Computed values

Compound	Space group	experimental value	Theory	Bulk modulus [GPa]
AlTi<sub>4</sub>Ge<sub>2</sub>AsO<sub>16</sub>	#51	-	DFT-r2SCAN	229
ZnIr<sub>2</sub>S<sub>4</sub>	#62	-	DFT-r2SCAN	139
Cu<sub>29</sub>O<sub>16</sub>	#166	-	DFT-r2SCAN	82
CsSn<sub>7</sub>Se<sub>8</sub>S<sub>6</sub>	#148	-	r2SCAN+rVV10	18
SrS<sub>2</sub>	#205	-	r2SCAN+rVV10	43
Zr<sub>3</sub>TaN<sub>4</sub>	#221	-	DFT-r2SCAN	283
BaThSbS	#160	-	r2SCAN+rVV10	61
TiNbCuZnGa4	P4/mmm	-	DFT-r2SCAN	133
MnFe<sub>7</sub>Co<sub>3</sub>Al	#25	-	DFT-r2SCAN	167
Fe<sub>2</sub>NiSb<sub>2</sub>	#12	-	DFT-r2SCAN	94
Mn<sub>3</sub>MoO<sub>6</sub>	#148	-	r2SCAN+U	135
CrTaO<sub>4</sub>	#113	CrTaO4 (alloy, P42/mnm): bulk modulus 181 GPa	DFT-r2SCAN	236
CsC<sub>8</sub>	#191	-	DFT-r2SCAN	102
Y16Zr21N40	R-3m	-	DFT-PBEsol	209
KRh<sub>2</sub>As<sub>2</sub>	#139	-	DFT-r2SCAN	53
NaMg<sub>2</sub>Ti<sub>2</sub>Nb<sub>6</sub>N<sub>11</sub>	#166	-	DFT-r2SCAN	238